DFT results

[r²SCAN+rVV10] TiSnO3 [#182]: cell volume per atom = 15.2 Å³ per atom
[DFT-r2SCAN] Ti2TaC2N [#164]: cell volume per atom = 10.3 Å³ per atom
[DFT-r2SCAN] Ta5VN6 [#187]: cell volume per atom = 10.4 Å³ per atom
[r²SCAN+rVV10] BaLa26HfAs26 [#221]: cell volume per atom = 25.7 Å³ per atom
[DFT-r2SCAN] aluminum monophosphide (AlP) [#203]: cell volume per atom = 34.2 Å³ per atom
[DFT-r2SCAN] Zr7TiNi8BAs7 [Cm]: cell volume per atom = 14.8 Å³ per atom
[DFT-r2SCAN] ReAlGe [#129]: cell volume per atom = 14.3 Å³ per atom
[DFT-r2SCAN] Nb3Ni [#223]: cell volume per atom = 16.3 Å³ per atom
[r²SCAN+rVV10] CsYCdSe3 [#63]: cell volume per atom = 31.1 Å³ per atom [lab value: volume 30.91 Å³/atom (153 K, diffraction)]
[DFT-r2SCAN] ScZr2Ge3 [#63]: cell volume per atom = 18.9 Å³ per atom
[r²SCAN+rVV10] BaSc10In8Hf2Se24 [#166], no spin: cell volume per atom = 26.4 Å³ per atom
[r²SCAN+rVV10] Sr3BiI3 [#221]: cell volume per atom = 42.5 Å³ per atom